Simulation summary

BaZrAs₂O₈ [C2/m]; r2SCAN meta-GGA; ΔEf: -2.40 eV per atom
SrAl₄ [I4/mmm], lattice parameters set to SrMg₄ values; DFT (PBEsol); theoretical E_gap: 0.00 eV
BaCuBSe₃ [C2/m], 2 GPa; r2SCAN meta-GGA; theoretical E_gap: 0.92 eV
KLiSe [P4/nmm]; DFT (PBEsol); lattice constant a: 4.458 Å; cell parameter along the c axis: 7.187 Å; mass per unit volume: 2.907 g/cm³; mean NN distance: 2.855 Å [expt.: a = 4.517, c = 7.241 Å (Guinier X-ray powder diffraction)]
BiGaO₃ [Cm]; MACE-MPA-0 (machine-learned potential); cell volume per atom: 13.8 Å3/atom
Be2CuScTe4 [I-42m]; HSE06 hybrid DFT (remark: doubtful); directionally averaged hole effective mass (harmonic mean): 0.692 m_0
Mg₂Rh₆C [Fm3̄m]; DFT (PBEsol); room-temperature resistivity: 14.0 micro-ohm cm
Au₂NaAg₅ [Cmmm]; BEEF-vdW; cell volume per atom: 19.1 Å3/atom
ilmenite CdSnO3 [R-3]; HSEsol+SOC; theoretical min. direct gap: 2.955 eV [expt.: band gap 3.07 eV (ilmenite)]
Ga2PSb [Pmc21], on the lattice of Al2PSb; r2SCAN meta-GGA; theoretical min. direct gap: 0.472 eV
KAgO2 [C2/c]; r2SCAN meta-GGA; ε(0): 6.2
K₂NbRuO₆ [Fm3̄m]; TM (remark: doubtful: a missing or small moment may come from starting with too little spin, or none); near-Fermi-level density of states (DOS, window half-width ≈ 0.2 eV): 0.547 states/eV per atom
LiBSiS₄ [I4̄]; SevenNet-l3i5 (machine-learned potential); ΔEf: -0.72 eV per atom
Sc₅GaN₆ [Pmmm]; DFT (PBEsol); θD from elastic constants: 823.2 K
Ga2AlP2Sb [I-4m2]; DFT (PBEsol); ΔEf: -0.30 eV per atom
PbTa2O6 [C2/m]; r2SCAN meta-GGA (remark: doubtful: two programs disagree under PBEsol); mean NN distance: 1.951 Å; lattice constant a: 10.00 Å